Simulation summary

Q: What does DFT-LDA give for In₃Rh₂ (P-3m1)?
A: The electronic DOS in a window of about ±0.2 eV centered on the Fermi energy is 0.652 states/eV per atom.

Task: estimate the PET-OMat-S (machine-learned potential) result for Zn substituting for Al (3-fold site) in Mg3FeAl9Si5 (P-62m) (1 in 18).
Answer: energy of substitution 0.38 eV

Q: What does PET-OMat-S (machine-learned potential) give for Pd₃Rh₂ (R-3m)?
A: The G_VRH is 68.52 GPa, the Young's modulus E in the Hill approximation is 182.8 GPa, the elastic stiffness constant C11 is 302.7 GPa, the elastic stiffness constant C12 is 139.3 GPa, the elastic stiffness constant C13 is 115.3 GPa and the elastic stiffness constant C33 is 309.7 GPa.

Task: estimate the DFT (PBEsol) result for pyrite-type O₂Sn (Pa-3) (remark: doubtful).
Answer: Im(ñ) at 589 nm 0.237

Task: estimate the DFT-LDA result for a neutral V vacancy (site 3 of 3) in TiV3C2Ge2 (P3m1) (32-atom cell, from the pure elements) (remark: doubtful: it includes the strain energy of another functional's geometry).
Answer: defect formation energy 3.62 eV

Q: What does DFT (r2SCAN) give for a Zn(Li) center (site 3 of 3) in Li₃O₄Ta (P2/c) (1 out of 12)?
A: The energy of substitution is 4.33 eV.

Q: What does DFT-LDA give for a V(O)× center (site 3 of 4) in ordered Cd₀.₂₅Zn₀.₇₅O (P2₁) (cell size N_atoms = 32)?
A: The computed largest energy gap near the Fermi level is 1.448 eV and the computed HOMO-LUMO gap is 1.448 eV.
When Cd0.25Zn0.75O (alloy, P63mc) is measured, the band gap is 2.46 eV (film, near-band-edge luminescence).

Task: estimate the hybrid DFT (HSE06) result for a (10-10) slab of OPb₂Ti₆ (P-3m1) (film thickness 20.6 Å).
Answer: electronic DOS in a window of about ±0.2 eV centered on the Fermi energy 0.611 states/eV per atom

Q: What does DFT (PBEsol) give for TiFeSi (Pnma)?
A: The atomic volume is 12.7 Å³/atom.
When TiFeSi (Ima2) is measured, the volume is 13.23 Å³/atom (diffraction).

Q: What does DFT (r2SCAN) give for a Ta(Co) center in Co₃Si (P6₃/mmc) (1 out of 18)?
A: The energy of substitution is -0.13 eV.

Task: estimate the hybrid DFT (HSE06) result for a (110) slab of Mg₃Ni₄Ti (P4/mmm) (film thickness 4.2 Å).
Answer: electronic DOS in a window of about ±0.2 eV centered on the Fermi energy 0.487 states/eV per atom

Q: What does DFT (r2SCAN) give for a neutral Te-on-Ge antisite in Y8Ge3SbTe4 (R-3m) (32-atom cell)?
A: The average outward breathing displacement of the defect's nearest neighbours is 0.165 Å and the max. displacement of host atoms is 0.175 Å.

Task: estimate the hybrid DFT (HSE06) result for Al₂AsGa₄Sb₅ (Cm).
Answer: computed band gap Eg 0.22 eV

Task: estimate the optB86b-vdW result for a V(Nb)× center (next to 1 Ir, 12 Mn and 3 Nb) in IrMn₈Nb₃ (P3m1) (relative to the pure elements, supercell of 36 atoms) (remark: doubtful: it includes the strain energy of another functional's geometry).
Answer: defect formation energy 3.61 eV

Q: What does PET-OMat-S (machine-learned potential) give for NbO₄V (Pbcn)?
A: The lowest optical phonon frequency at Γ (imaginary shown as negative) is 87.88 cm^-1.

Q: What does hybrid DFT (HSE06) give for CoFe₇ (P-6m2) (remark: doubtful: the cells may be in different spin or electronic states, so their differences needn't come from the stated change)?
A: The electronic DOS in a window of about ±0.4 eV centered on the Fermi energy is 0.803 states/eV per atom.